Calculated properties

1. Ba4Cu3O6(O2) (Cmcm): r2SCAN+U+rVV10 formation energy -1.97 eV/atom
2. Ni2SbTe2 (P63/mmc, no. 194): r2SCAN+rVV10 formation energy -0.28 eV/atom
3. Cu2SrO4 (P4/mnc, no. 128): r2SCAN+U formation energy -1.36 eV/atom
4. Cs2Ga2O(BO3)2 (P321): r2SCAN meta-GGA formation energy -2.31 eV/atom
5. Sn2Ni21B6 (Fm-3m, no. 225): r2SCAN meta-GGA formation energy -0.26 eV/atom
6. Pt3V (P63/mmc, no. 194): r2SCAN meta-GGA formation energy -0.50 eV/atom; vs experiment: Pt3V (I4/mmm): formation enthalpy = -110 kJ/mol (direct synthesis calorimetry at 1473 K)
7. magnesium chromate (Pnma, no. 62): r2SCAN meta-GGA formation energy -2.23 eV/atom; vs experiment: MgCrO4 (phase not stated): formation enthalpy = -318.3 kcal/mol
8. Sc2CuSi2 (P4/mbm): r2SCAN meta-GGA formation energy -0.69 eV/atom
9. Mn2Co8Ir10B (R3m): r2SCAN meta-GGA formation energy -0.03 eV/atom
10. Au6CuPt (Fm-3m, no. 225): r2SCAN meta-GGA formation energy 0.00 eV/atom
11. WNa6SiS8 (I-4, no. 82): r2SCAN meta-GGA formation energy -1.14 eV/atom
12. HgIn15O24 (P-1): r2SCAN meta-GGA formation energy -1.72 eV/atom
13. ScCu2YS4 (P21/m, no. 11): r2SCAN meta-GGA formation energy -1.53 eV/atom
14. Pb2SrTeSe2 (P-3m1, no. 164): r2SCAN+rVV10 formation energy -1.16 eV/atom
15. CuAu-ordered AlGaAs2: r2SCAN meta-GGA formation energy -0.54 eV/atom
16. W3TaB4 (Pm, no. 6): GGA-PBEsol formation energy -0.53 eV/atom
17. Sc2HfZrCN3 (R3m): r2SCAN meta-GGA formation energy -1.88 eV/atom
18. Ba4Mg2Cd2SbAs3F4 (Cmm2): r2SCAN meta-GGA formation energy -2.19 eV/atom
19. FeO5Cl (C2/c, no. 15): r2SCAN+U+rVV10 formation energy -0.45 eV/atom
20. HfMnN2 (Pna21, no. 33): HSE06 hybrid DFT formation energy -1.18 eV/atom
21. Cu3AgBa4S4F4 (P-42m, no. 111): HSE06 hybrid DFT formation energy -2.21 eV/atom
22. Nb3W2Si3C (C2/m): r2SCAN+rVV10 formation energy -0.49 eV/atom
23. InYS2 (C2/m, no. 12): r2SCAN+rVV10 formation energy -1.63 eV/atom
24. GaAg11GdAs3Se16 (Cm, no. 8): r2SCAN meta-GGA formation energy -0.29 eV/atom
25. Mn2O5As (Pnnm, no. 58): r2SCAN+U formation energy -1.84 eV/atom
26. Ru7PtB16 (Imm2): r2SCAN meta-GGA formation energy -0.23 eV/atom
27. yttrium orthovanadate (I41/amd, no. 141): HSE06 hybrid DFT formation energy -3.15 eV/atom
28. OsGe20Te2 (P-3m1, no. 164): r2SCAN+rVV10 formation energy 0.03 eV/atom
29. AgCu2TaTe2S2 (I-4m2): r2SCAN meta-GGA formation energy -0.49 eV/atom
30. Sr2Rh3 (Cmce): r2SCAN meta-GGA formation energy -0.26 eV/atom
31. K4FeSb3S8 (P-1): r2SCAN+rVV10 formation energy -0.87 eV/atom
32. NbLi2O3 (Immm, no. 71): r2SCAN meta-GGA formation energy -2.54 eV/atom